r2SCAN gives β-magnesium silver antimonide (P4/nmm, No. 129) a unit-cell edge length a of 4.395 Å and a c-axis length of 6.895 Å.
r2SCAN predicts that BaPd2P2 (P4/mmm) has a unit-cell edge length a of 4.274 Å and a c-axis length of 5.727 Å. As measured, BaPd2P2 (P4/mmm) has a = 4.256, c = 5.647 Å (CeMg2Si2 type, powder).
r2SCAN gives In-substituted AlN (layered hexagonal, no buckling allowed, 8.33 cation% In in total, packed plane by plane into adjoining basal planes) (fully relaxed Al44In4N48 supercell) (remark: not checked against measurements) a cell parameter a of 3.330 Å and a unit-cell parameter c of 4.240 Å.
PBEsol predicts that B-substituted GaN in the layered hexagonal phase, kept flat, with B at 16.7% cation-site occupancy (film constrained in plane to the (0001) net of the wurtzite phase, equibiaxial strain +1%, alloy modeled by one Ga40B8N48 SQS) (remark: not checked against measurements) has a cell parameter a of 3.105 Å and a unit-cell parameter c of 5.241 Å.
LDA gives polar orthorhombic (Pca21) Hf0.5Zr0.5O2 with Y on 12.5% of the cation sites, Ti on 6.25% of the cation sites and compensating vacancies on 3.12% of the O sites (stress-free, one quasi-random Hf13Zr13Y4Ti2O62 cell) (remark: not checked against measurements) a cell parameter a of 5.155 Å, a cell length b of 5.043 Å and a unit-cell parameter c of 5.047 Å.
LDA predicts that Sc-substituted GaN in the layered hexagonal phase, kept flat, with Sc at 33.3% cation-site occupancy (film constrained in plane to the (0001) net of the wurtzite phase, equibiaxial strain 0%, alloy modeled by one Ga32Sc16N48 SQS) (remark: not checked against measurements) has a cell parameter a of 3.270 Å and a unit-cell parameter c of 4.761 Å.
PBEsol predicts that Lu-substituted AlN in the layered hexagonal phase, kept flat, with Lu at 8.33% cation-site occupancy (zero pressure, one Al44Lu4N48 SQS) (remark: not checked against measurements) has a cell parameter a of 3.352 Å and a unit-cell parameter c of 4.212 Å.
r2SCAN+rVV10 predicts that (Zn, V) co-doped layered hexagonal AlN with 33.3% Zn and 16.7% V on the cation sites, layers held flat (zero pressure, one Al24Zn16V8N48 SQS) (remark: not checked against measurements) has a cell parameter a of 3.320 Å and a unit-cell parameter c of 4.352 Å.
r2SCAN+rVV10 predicts that anatase TiO2:Hf (6 Hf_Ti per 8 f.u.) (space group C2/m, single quasi-random configuration, relaxed stress-free cell, referred to ideal anatase axes with a ≤ b) (remark: not checked against measurements) has a lattice parameter along the a axis of 3.932 Å, a unit-cell dimension b of 3.934 Å, a c-axis length of 10.282 Å, a volume per f.u. of 39.76 Å^3 and a largest departure of a unit-cell angle from 90° of 0.2 deg.
PBEsol gives Heusler MgNi2In a unit-cell edge length a of 6.097 Å. Experiment gives MgNi2In (Fm-3m) a = 6.167 Å (Cu2MnAl type).
r2SCAN gives layered hexagonal (held flat) GaN with Sc on 25% of the cation sites (clamped to the wurtzite phase's (0001) plane at +1% biaxial strain, one quasi-random Ga36Sc12N48 cell) (remark: not checked against measurements) a cell parameter a of 3.306 Å and a unit-cell parameter c of 4.845 Å.
r2SCAN gives orthorhombic scandium platinum silicide Sc2Pt3Si2 (Pbam, No. 55) (cell edges c, a, b in order of increasing length) a unit-cell edge length a of 6.381 Å, a unit cell dimension b of 8.683 Å and a c-axis length of 4.051 Å. Measurements on it find a = 6.349, b = 8.68, c = 4.032 Å (298 K, diffraction, on the paper's own axes).
PBEsol gives nitrogen-doped polar orthorhombic ZrO2 (space group Pca2_1), N on 3.12% of anion sites, compensating V_O on 1.56% of O sites (fully relaxed Zr32O61N2 supercell) (remark: not checked against measurements) a cell parameter a of 5.252 Å, a cell length b of 5.054 Å and a unit-cell parameter c of 5.089 Å.
HSE06 gives orthorhombic Pca2_1 ZrO2 with Y and Si on 6.25% and 3.12% of the cation sites and compensating V_O on 1.56% of the O sites (zero pressure, one Zr29Y2SiO63 SQS) (remark: not checked against measurements) a cell parameter a of 5.271 Å, a cell length b of 5.075 Å and a unit-cell parameter c of 5.102 Å.
r2SCAN predicts that Nb3Rh (Pm-3n) has a unit-cell edge length a of 5.148 Å. Measurements on Nb3Rh (Pm-3n) find a = 5.132 Å.
PBEsol predicts that a rutile TiO2 supercell (12 formula units) containing 1 oxygen vacancy and 2 Er substituting for Ti (most stable configuration found, fully relaxed, Pm symmetry, ideal rutile axes, a ≤ b) (remark: not checked against measurements; the rutile cell can't hold a distortion that may lower it; its symmetry isn't settled) has a lattice parameter along the a axis of 4.688 Å, a unit-cell dimension b of 4.688 Å, a c-axis length of 3.063 Å, a volume per f.u. of 33.57 Å^3 and a largest departure of a unit-cell angle from 90° of 4.2 deg.